First-principles data

HSE06+D3(BJ) predicts that CS14 (R-3m) (at 4.5 GPa) has an average volume per atom of 20 Å³/atom. Experimentally, CS14 (R-3m) at ambient pressure has a volume of 25.30 Å³/atom (diffraction).

SevenNet-l3i5 (machine-learned potential) predicts that PbBiSe2F (P4/nmm) has an average volume per atom of 26 Å³/atom.